First-principles data

crystal	space group	case	method	result	measured
MgScPt4Si2	Amm2	neutral antisite Sc on the Pt sublattice (Sc_Pt) (site 1 of 2), 24-atom cell	DFT-r2SCAN	average outward displacement of the defect's nearest neighbors 0.167 Å; maximum host-atom displacement Δr_max 0.246 Å	-
Mg2STe	I-42d	(110) surface, 4.3 Å film	HISS	calculated band-gap energy 4.23 eV	-
Ag3RhPt5	Fmm2	-	PET-OMAD-S (machine-learned potential)	atomic volume 15.3 Å³/atom	-
MgRh2Ni(100) slab	I-4m2	3.7 Å film	DFT-PBEsol	γ_surf 1.79 J m-2	-
Mg4PdZn2(0001) slab	R-3m	14.4 Å film	HISS	density of states within about 0.2 eV of the Fermi energy 0.307 states/eV per atom	-
KVS2O8	C2/m	neutral H interstitial defect (H_i), 36-atom cell	DFT-HSE06	calculated largest eigenvalue gap in the neighborhood of the Fermi level 1.285 eV; calculated energy separation between the highest filled and lowest empty states 0.179 eV; total spin moment per cell 7 Bohr magnetons; maximum local spin moment 2.104 Bohr magnetons	-
Zr5Ru	P4/mmm	Ti substituting for Zr (site 3 of 3), 1 in 20	DFT-r2SCAN	energy of substitution 0.24 eV	-
Rb2Cd2SSe2	C2/m	-	PET-OMAD-S+D3(BJ) (machine-learned potential)	modulus of rigidity (Hill average) 11.40 GPa; Young's modulus (Voigt–Reuss–Hill average) 30.00 GPa; Poisson's ratio ν_H in the Hill approximation 0.316; v_L (polycrystal) 2.957 km/s; polycrystalline shear wave velocity 1.533 km/s; θ_D^el 167.0 K	-
CoPt	P2_1/m	-	BEEF-vdW	magnetic moment per atom 1.15 Bohr magnetons per atom	CoPt (P4/mmm): saturation moment per atom = 1.2 μB (magnetization)
CaPd2Sn	-	(001) film, about 11 Å thick (on the ordered crystal's own axes), with Mg for the outermost Ca	DFT-r2SCAN	E_vac − E_F 3.98 eV	-
LaCuZnGa2	I-4m2	-	PET-MAD-S 1.6 (machine-learned potential)	minimum optical phonon frequency ω_min at the Γ point (imaginary modes negative) 41.16 1/cm	-
MnNiP(001) slab	P4/nmm	11.6 Å film	PET-OMat-S (machine-learned potential)	γ_surf 1.57 J m-2	-
SnGe2	I41/amd	(001) surface, 13.5 Å film, hydrogen-capped	DFT (LDA)	VBM depth below vacuum 4.29 eV	-
BaInTeO6	P312	neutral O vacancy (V_O), 27-atom cell, from the pure elements	MACE-MPA-0 (machine-learned potential)	formation enthalpy -0.79 eV	-
LaYSn2Sb2O12	P31m	-	DFT-r2SCAN	theoretical density 5.990 g/cc; mean nearest-neighbour distance 2.056 Å; cell parameter a 5.322 Å; c-axis lattice parameter 10.18 Å; mean interatomic distance between lanthanum and its 3 nearest neighbouring atoms 2.316 Å; mean interatomic distance between yttrium and its 3 nearest neighbouring atoms 2.185 Å	-
TiCoPtAl	I-4m2	Nb substituting for Ti, 1 in 8	DFT-PBEsol	density of states within about 0.4 eV of the Fermi energy 0.685 states/eV per atom	-
In6P2As3Sb	P2/m	neutral As vacancy (site 1 of 2), 24-atom cell	TPSS	density of states within about 0.4 eV of the Fermi energy 0.394 states/eV per atom	-
Nb2V2B3	C2/m	-	optB86b-vdW	density of states within about 0.4 eV of the Fermi energy 0.474 states/eV per atom	-
Hf2Ni3Cu4	C2/m	substitutional Zr on the Hf site (Zr_Hf), 1 in 8	MACE-MPA-0 (machine-learned potential)	energy of substitution 0.08 eV	-
CaAlSi(100) slab	I4_1md	12.6 Å film	DFT-r2SCAN	calculated band-gap energy 0.00 eV	bulk CaAlSi (phase not stated): band gap = 0 eV (a metal, no gap)
Au2Ag8In(001) slab	C2/m	18.7 Å film	AM05	E_vac − E_F 4.04 eV	-
Mg5Sn2	Ibam	-	DFT-r2SCAN	atomic volume 23.1 Å³/atom	-
rhombohedral Ni3Se2(10-10) slab	R32	8.6 Å film	DFT-PBEsol	calculated band-gap energy 0.00 eV	-
In6Sn7(10-11) slab	R-3m	10.9 Å film	WC	density of states within about 0.2 eV of the Fermi energy 0.529 states/eV per atom	-